DFT results

monoclinic Sn2Si3C5 (Cm, No. 8), neutral Si antisite on the Sn site (site 1 of 2), supercell of 30 atoms; HSE06@PBE; calculated largest energy gap near the Fermi level: 1.996 eV; calculated electronic gap between occupied and empty levels: 1.996 eV
rhombohedral Ge3Si (R3m, No. 160), (11-20) facet, slab thickness 7.9 Å, H-passivated; r²SCAN; ionization potential: 4.62 eV
alpha-hafnium nitride bromide, sheet, 2 ML; r2SCAN+rVV10; energy of cleavage: 0.24 J/m^2
monoclinic Mg2GeSiN4 (P21, No. 4), neutral vacancy on the Mg sublattice (site 1 of 2), supercell of 32 atoms; PBEsol; total spin moment per cell: 2 μB; highest spin magnetic moment among all atomic sites: 0.296 μB
rhombohedral tetratin triphosphide (R-3m, No. 166), (10-11) facet, thickness t = 6.9 Å; PBE+D3; surface formation energy: 0.69 J/m^2
Ga5As3Sb2 (Cm), neutral As vacancy (site 2 of 3), 30-atom cell, from the pure elements; r²SCAN (remark: doubtful); defect formation enthalpy ΔH_f: 3.39 eV
SnSiS2Te2, sheet; HSE06; calculated band gap: 0.00 eV
Na4SiGeO6 (Cm); PBEsol; electron effective mass m*: 0.45 m0
monoclinic PdTaNbS6 (Cm, No. 8), neutral vacancy on the S sublattice (site 1 of 6), 27-atom cell, chemical potentials of the pure elements; r2SCAN+D3(BJ); defect formation enthalpy ΔH_f: 2.81 eV
Heusler TiCo2Sn (Fm-3m), (110) surface, 8.5 Å film; PBE; workfunction: 3.97 eV
WMoSi4 (Cmmm); SevenNet-0 (machine-learned potential); B_0: 213 GPa
cubic magnesium stannide; r²SCAN; volume: 25.8 Å³/atom; vs expt.: volume = 25.73 Å³/atom (diffraction)
SnPtS2Se2 (Pm), Sb substituting for Se (next to 2 Pt and 1 Sn), 1 in 8; PET-MAD-S 1.6+D3(BJ) (machine-learned potential); substitution energy E_sub: 0.82 eV
trigonal WMoSe2Te2 (P3m1, No. 156), neutral H at an interstitial site, supercell of 24 atoms; rev-vdW-DF2; largest displacement of a host atom: 0.057 Å
Bi2Sb2SeTe5, sheet; PBE; a-axis length: 4.322 Å; lattice parameter b: 7.502 Å; separation of the outermost nuclei along the surface normal: 7.445 Å
fluorite-type cobalt disilicide; PBEsol; a-axis length: 5.312 Å; calculated density: 5.100 g/cm^3; mean nearest-neighbor separation: 2.300 Å; minimum nearest-neighbour distance: 2.300 Å; vs expt.: a = 5.364 Å (cubic), density = 4.92 g/cm³ (CaF2 type)
zinc oxide, (10-10) film, thickness of about 11 Å, with substitution of the outermost Zn by Mg; PBE; ionization potential: 5.13 eV
InGaP2 (R-3m); PBEsol; volume: 18.4 Å³/atom
trigonal SnSi2Ge3 (P3m1, No. 156); PBE; a-axis length: 4.103 Å; unit-cell edge length c: 10.11 Å; calculated density: 4.426 g/cm^3; mean nearest-neighbor separation: 2.483 Å; smallest separation between two non-hydrogen atoms: 2.440 Å
orthorhombic CoCrS2Br2 (Pmm2, No. 25), sheet, 2 ML; LDA; highest spin magnetic moment among all atomic sites: 2.745 μB
trigonal Hf2ZrS5Te (P3m1, No. 156), neutral vacancy on the Te sublattice, supercell of 36 atoms; PBE+D3(BJ); electronic DOS in a window of about ±0.4 eV centered on the Fermi energy: 0.259 states/eV per atom
monoclinic GaAlSb2 (Cm, No. 8); MACE-MPA-0 (machine-learned potential); minimum optical phonon frequency ω_min at the Γ point (imaginary modes negative): 44.27 cm⁻¹
tetragonal Zn2CdF2Br4 (I4/mmm, No. 139); PET-MAD-S 1.6 (machine-learned potential); Hill-averaged shear modulus G_H: 15.61 GPa; Young's modulus (Voigt–Reuss–Hill average): 41.32 GPa; elastic constant C11: 60.24 GPa; elastic constant C12: 24.16 GPa; elastic constant C13: 16.33 GPa; elastic constant C33: 131.5 GPa
cubic BaSrZr2O6 (Fm-3m, No. 225); SevenNet-0 (machine-learned potential); volume: 15.1 Å³/atom